titanium chromium phosphide TiCrP (P-62m, #189), (10-10) surface plane, 16.6 Å film by DFT (PBE) (remark: doubtful) → work function 4.01 eV
BaSrCa8 intermetallic (P4/m, #83), (110) surface plane, 18.6 Å film by DFT (r2SCAN) → work function 2.77 eV
VNiSi (F-43m), (110) surface, 5.8 Å film by DFT (r2SCAN) (remark: doubtful) → work function 4.52 eV
FeNi2 intermetallic (Pmmm, #47), (110) surface plane, 8.1 Å film by DFT-LDA → work function 5.04 eV
Ni3In2Bi2 intermetallic (C2/m, #12), (001) surface plane, 10.4 Å film by DFT (PBE) → work function 4.18 eV
molybdenum rhenium sulfide MoReS4 (Pm, #6), 2D sheet, 1 layer by DFT (PBE) → work function 4.48 eV
CoAuSi2 (Pmn21), (010) surface, 11.0 Å film by DFT (PBE) → work function 4.80 eV
hafnium tungsten titanium carbide Hf2WTiC4 (C2/m, #12), (010) surface plane, 6.4 Å film by DFT (PBE) → work function 3.68 eV
Cu2Al5 intermetallic (P-1, #2), (010) surface plane, 11.3 Å film by PBE+D3(BJ) → work function 4.25 eV
B2 RuAl(110) surface, 8.4 Å film by DFT-LDA → work function 4.94 eV
In, (001) film, about 7 Å thick, with Sb for the outermost In by DFT (PBE) → work function 4.56 eV
iron bromide FeBr2, Cu_{Fe} in a sheet, 25% Cu by DFT (PBE) → work function 5.48 eV
MoPAs(010) surface (Cmc2_1, #36), 11.6 Å film by DFT (r2SCAN) → work function 4.88 eV
zirconium molybdenum nitride ZrMoN2 (P-6m2, #187), (11-20) surface plane, 4.5 Å film by DFT-LDA → work function 3.84 eV
Nb4CN(010) surface (P2_1/m, #11), 6.2 Å film by DFT (PBEsol) → work function 3.50 eV
zirconium titanium telluride ZrTiTe4, 2D sheet by revPBE → work function 4.70 eV
L12 TiPt3 (Pm-3m), (111) surface, 13.5 Å film by r2SCAN+SOC → work function 5.30 eV [experiment: work function = 5.02 eV (single crystal, (111) face, ultraviolet photoelectron spectroscopy)]
Pd2Ga intermetallic (Pnma, #62), (001) surface plane, 15.6 Å film by r2SCAN+rVV10 → work function 4.61 eV
titanium platinum germanide TiPtGe2 (Pmn2_1, #31), (100) surface plane, 7.4 Å film by DFT (PBEsol) → work function 4.47 eV
rubidium carbide RbC8 (P6/mmm, #191), (10-10) surface plane, 4.3 Å film by DFT (PBE) → work function 4.25 eV
ZrPI, Te_{I} in a sheet, 25% Te by DFT (PBEsol) (remark: doubtful) → work function 6.25 eV
CrB-type YGe(010) surface (Cmcm, #63), 16.1 Å film by DFT (PBEsol) → work function 2.57 eV
Nb2TaCN2(110) surface (I4mm, #107), 4.4 Å film by DFT (PBEsol) → work function 3.43 eV
rock-salt GeC (Fm-3m), (001) surface, 4.3 Å film by revPBE → work function 4.45 eV
zinc indium sulfide ZnIn2S4, Bi_{Zn} in a sheet, under +1.2% of biaxial strain in its plane, 1 in 4 by r2SCAN+rVV10 (remark: doubtful) → work function 3.66 eV
Mn3Ga intermetallic (P6_3/mmc, #194), (0001) surface plane, 6.1 Å film by DFT-LDA → work function 5.13 eV
Ca, (110) film, about 14 Å thick, with Mg for the outermost Ca by PBE+D3 (remark: doubtful: the cell isn't fully relaxed) → work function 3.36 eV
CoPtNi intermetallic, (001) thin film, about 13 Å thick ({0001} on the underlying hexagonal axes), with Al for the outermost Pt by DFT (PBE) → work function 4.72 eV
lanthanum rhodium germanide LaRhGe3 (I4mm, #107), (100) surface plane, 8.8 Å film by DFT (r2SCAN) → work function 4.11 eV
TiMo intermetallic (Cmmm, #65), (010) surface plane, 13.9 Å film by MS2 → work function 4.75 eV
tantalum molybdenum sulfide TaMoS4 (Pm, #6), 2D sheet, 1 layer by r2SCAN+rVV10 → work function 6.09 eV
Mo, (111) thin film, about 13 Å thick, with Nb for the outermost Mo by DFT (PBEsol) → work function 3.08 eV